DFT results

TeO3 (Pnna) by HSE06 (remark: doubtful: it includes the strain energy of another functional's geometry) → formation energy from the elements -0.82 eV/atom; vs experiment: TeO3 (R-3c): formation enthalpy = -348 kJ/mol (298 K)
LaSeF (R-3m), on the lattice of LaSF by PBEsol → theoretical band gap 2.36 eV; vs experiment: unstrained LaSeF (P4/nmm): band gap = 2.2 eV
Sn3S4Se2 (P3m1) by r2SCAN+D3(BJ) → theoretical band gap 1.18 eV
CdTe (Pmmn) by PBEsol → lowest zone-centre optic mode frequency (negative when imaginary) 22.41 cm⁻¹, average κ_L at room temperature 1.195 W/mK, average lattice thermal conductivity of the isotopically pure crystal at room temperature 1.202 W/mK; vs experiment: CdTe (sphalerite, F-43m): thermal conductivity = 5.85 W/(m K) (300 K)
Li2TaNbO6 (P1) by LDA (remark: doubtful: it includes the strain energy of another functional's geometry) → E_mix (ref. LiTaO3 and LiNbO3, both P-1) 0.609 meV/atom
SnSiO4 (Cmmm), biaxially strained by +2% in the (010) plane by MACE-MPA-0 (machine-learned potential) → volume per atom 10.6 Å³/atom
BiLi2SbSe4 (P2/m) by TASK → m_h* (harmonic average over directions) 0.919 m_e
PtMo2B2 (Immm) by MACE-MPA-0 (machine-learned potential) → K_0 376 GPa
InGaMgSe2Te2 (C2) by LDA → formation energy from the elements -0.58 eV/atom
ScGa5InSb7 (R3m) by GAM → volume per atom 33.5 Å³/atom
Li2PbGeS4 (I-42m), on the lattice of Li2PbGeSe4 by r²SCAN → avg. NN distance r_NN 2.468 Å, average S-site bond length (3 nearest neighbors) 2.485 Å
LaCu2Sn3 (P6/mmm) by SG4 (remark: without LO-TO splitting) → highest optical phonon frequency at Γ 203 cm⁻¹
Ni2Au4Ti2B (I4/mmm) by HSE06 → theoretical band gap 0.00 eV
B19 PtV (Pmma) by MS-B86bl → DOS near E_F (about ±0.2 eV) 0.920 states/eV per atom, average Fermi velocity 3.412 10⁵ m/s
NbWTa (Amm2) by SevenNet-0 (machine-learned potential) → lowest zone-centre optic mode frequency (negative when imaginary) 60.49 cm⁻¹
Rh2Nb (Fd-3m) by HSE06 → volume per atom 15.2 Å³/atom